First-principles data

In experiments on unstrained Sc (P63/mmc), the volume is 24.81 Å³/atom (diffraction). We ran WC on hcp Sc (+2.25% (10-10) biaxial strain) and found that its cell volume per atom is 24 Å^3/atom.
We ran GFN1-xTB (tight binding) on B2PN [P-4m2, #115] and found that its cell volume per atom is 9 Å^3/atom.
When Ag2Ni3 [R-3m, #166] is calculated with MACE-MPA-0 (machine-learned potential), the cell volume per atom is 14 Å^3/atom.
When LiScTe4 [P21/c] is calculated with LDA, the cell volume per atom is 27 Å^3/atom.
When Bi2RuFeO6 [C2/m, #12] (P = 3 GPa) is calculated with r2SCAN, the cell volume per atom is 12 Å^3/atom.
Experiment gives Ir2P (Fm-3m) a volume of 14.19 Å³/atom (diffraction). We ran optB86b-vdW on Ir2P [Fm-3m, #225] and found that its cell volume per atom is 14 Å^3/atom.
When ordered BaZr0.5Ti0.5O3 [P4mm, #99] is calculated with PBEsol, the cell volume per atom is 14 Å^3/atom.
When WPtSe4 [P2/m] (at 0.5 GPa) is calculated with rVV10, the cell volume per atom is 22 Å^3/atom.